Simulation summary

[DFT-r2SCAN] ScMgHf (#164): magnetic moment per atom = 0.00 μB per atom
[r2SCAN+rVV10] Ba2PCl (#227): magnetic moment per atom = 0.00 μB per atom
[r2SCAN+rVV10] Be(OH)2 (Aea2): magnetic moment per atom = 0.00 μB per atom
[DFT-PBE] Ba3Pb5 (#63): magnetic moment per atom = 0.00 μB per atom
[r2SCAN+rVV10] Mg2PoTe (#156): magnetic moment per atom = 0.00 μB per atom
[DFT-r2SCAN] Ca2Zr3N4 (#166): magnetic moment per atom = 0.00 μB per atom
[DFT-PBE] AcPdPbBi (#129): magnetic moment per atom = 0.00 μB per atom
[r2SCAN+rVV10] LiThPbSb (#129): magnetic moment per atom = 0.00 μB per atom
[DFT-r2SCAN] Tb2ThAl6 (P-3m1) (remark: 4f moments left out): magnetic moment per atom = 0.00 μB per atom
[r2SCAN+rVV10] PbBr (#139): magnetic moment per atom = 0.00 μB per atom
[r2SCAN+rVV10] LaRhBi (#62): magnetic moment per atom = 0.00 μB per atom
[DFT-r2SCAN] NiRhIr2 (#99): magnetic moment per atom = 0.16 μB per atom
[DFT-PBE] CsRu2As2 (#139): magnetic moment per atom = 0.00 μB per atom
[DFT-r2SCAN] Co2MnGe (#225): magnetic moment per atom = 1.25 μB per atom [expt.: saturation moment per atom 1.245 μB (5 K, SQUID magnetometry)]
[DFT-PBEsol] Rb3Cd2Br2F5 (#139): magnetic moment per atom = 0.00 μB per atom
[r2SCAN+rVV10] Ca11Te9Br4 (#12): magnetic moment per atom = 0.00 μB per atom
[DFT-PBE] Y5In3 (#193): magnetic moment per atom = 0.00 μB per atom
[DFT-r2SCAN] TmTa3S6 (#155) (remark: 4f moments left out): magnetic moment per atom = 0.00 μB per atom
[DFT-r2SCAN] Cs4Mo3O10(OH)2 (P-1): magnetic moment per atom = 0.00 μB per atom
[DFT-r2SCAN] SrGaGeH (#156): magnetic moment per atom = 0.00 μB per atom
[DFT-PBE] Ba2Ir (#136): magnetic moment per atom = 0.19 μB per atom
[r2SCAN+rVV10] KAuTe (#194): magnetic moment per atom = 0.00 μB per atom
[DFT-r2SCAN] Tb2Cu7Ga3 (#10) (remark: 4f moments left out): magnetic moment per atom = 0.00 μB per atom
[r2SCAN+rVV10] LiSr2Cu3Se4 (#6): magnetic moment per atom = 0.00 μB per atom